formula	space group	lab value	theory	equilibrium volume predicted by a machine-learned interatomic potential [Å^3/atom]	formation energy ΔE_f with structures relaxed and evaluated by a machine-learned interatomic potential [eV per atom]	formation energy with respect to competing phases, with relaxations and energies from the same ML interatomic potential [meV/atom]
TlTh2O2	I4/mmm, no. 139	-	the learned potential PET-MAD, at its own relaxed structure and not DFT's	21.28	-2.566	53
ZrPtBi	F-43m, no. 216	-	the learned potential PET-MAD, at its own relaxed structure and not DFT's	23.27	-0.764	43
Th2O2Te	I4/mmm, no. 139	-	the learned potential PET-MAD, at its own relaxed structure and not DFT's	20.17	-3.035	-17
Li2TbGa	Fm-3m, no. 225	-	the learned potential PET-OMat, at its own relaxed structure and not DFT's	18.10	-0.264	50
IrPtP	F-43m, no. 216	-	the learned potential PET-MAD, at its own relaxed structure and not DFT's	14.71	-0.361	116
Cs2Pd3Bi3	P2_1/m, no. 11	-	the learned potential PET-MAD, at its own relaxed structure and not DFT's	35.21	-0.382	49
Ti3ZnO	Pm-3m, no. 221	-	the learned potential PET-MAD, at its own relaxed structure and not DFT's	13.47	-1.264	46
rhodium dihydride	R-3m, no. 166	-	the learned potential PET-MAD, at its own relaxed structure and not DFT's	6.84	0.080	80
AcBF6	P1, no. 1	-	the learned potential PET-MAD, at its own relaxed structure and not DFT's	15.85	-3.797	66
Mg7Pd	P-6, no. 174	-	the learned potential PET-MAD, at its own relaxed structure and not DFT's	21.23	-0.150	65
La2Rh3Cd	R-3m, no. 166	-	the learned potential PET-MAD, at its own relaxed structure and not DFT's	20.06	-0.624	81
Cu2ZnSnSe4	Pmm2	Cu2ZnSnSe4 (I-4): formation enthalpy = -392 kJ/mol (calorimetry of direct synthesis from the elements); Cu2ZnSnSe4 (I-42m): volume = 22.93 Å³/atom (diffraction)	the learned potential PET-MAD, at its own relaxed structure and not DFT's	23.24	-0.449	35
SrY8Pt	P-6m2	-	the learned potential PET-MAD, at its own relaxed structure and not DFT's	33.32	-0.171	136
Hf2NbIn	P4/mmm, no. 123	-	the learned potential PET-MAD, at its own relaxed structure and not DFT's	20.86	-0.160	14
ScV2B4C	R-3m, no. 166	-	the learned potential PET-OMATPES, at its own relaxed structure and not DFT's	8.86	-0.769	28
SrPt2P4	I4/mmm, no. 139	-	the learned potential PET-MAD, at its own relaxed structure and not DFT's	19.42	-0.741	223
BaPdBi	P2_13, no. 198	-	the learned potential PET-MAD, at its own relaxed structure and not DFT's	31.92	-0.818	35
BeTi3N4	R3m	-	the learned potential PET-MAD, at its own relaxed structure and not DFT's	9.20	-1.700	26
NaPtSb	F-43m, no. 216	-	the learned potential PET-MAD, at its own relaxed structure and not DFT's	22.03	-0.369	208
Hf4Ti2C	P-3m1, no. 164	-	the learned potential PET-MAD, at its own relaxed structure and not DFT's	18.38	-0.310	21
LaPd2Al2	I4/mmm, no. 139	-	the learned potential PET-MAD, at its own relaxed structure and not DFT's	19.82	-0.876	40
AuIn2Ga2	I4/mmm	-	the learned potential PET-MAD, at its own relaxed structure and not DFT's	21.79	0.044	217
Th2Sb2AsS	P4mm	-	the learned potential PET-MAD, at its own relaxed structure and not DFT's	25.65	-1.403	-1
Th3Be2Si3O	P-62m, no. 189	-	the learned potential PET-MAD, at its own relaxed structure and not DFT's	20.14	-1.129	128